First-principles data

orthorhombic BaTiO₃ (Amm2), +1% biaxial strain in the (001) plane / DFT-LDA / mean atomic volume 12.6 Å³ per atom; vs measured: unstrained BaTiO3 (Amm2): volume = 12.87 Å³/atom (diffraction)
tetragonal Fe₉Pt₂Pd (P4/mmm) / EAM (force field) / mean atomic volume 12.2 Å³ per atom
tetragonal TiWO₅ (I4mm) / LDA+U / mean atomic volume 17.4 Å³ per atom
monoclinic Zn₆SSe₅ (C2/m) / PET-OMat-S (machine-learned potential) / mean atomic volume 19.1 Å³ per atom
trigonal AgCuIn (P3m1) / DFT (PBEsol) / mean atomic volume 16.5 Å³ per atom
tetragonal NbP (I4₁md), -2.4% biaxial strain in the (100) plane / PET-OMat-S (machine-learned potential) / mean atomic volume 15.7 Å³ per atom
tetragonal PbNbO₃ (I4/m) / DFT (PBE) / mean atomic volume 16.3 Å³ per atom
tetragonal CdPbSb₂ (P4̄m2), at 2 GPa / PET-OMAD-S (machine-learned potential) / mean atomic volume 34.0 Å³ per atom
rocksalt InAs / DFT (PBE) / mean atomic volume 23.7 Å³ per atom; vs measured: InAs (F-43m): volume = 27.79 Å³/atom (diffraction)
tetragonal TiCoNiSi₆ (I4mm), +1.5% uniaxial strain along [100] / CHGNet 0.3.0 (machine-learned potential) / mean atomic volume 14.2 Å³ per atom
hexagonal Na3Sb (P63/mmc), +2% uniaxial strain along [1-100] / PET-OMat-S (machine-learned potential) / mean atomic volume 30.3 Å³ per atom; vs measured: unstrained Na3Sb (P63/mmc): volume = 29.48 Å³/atom (diffraction)
Pb2FeI6 (Fm-3m) / DFT (PBE) / mean atomic volume 34.0 Å³ per atom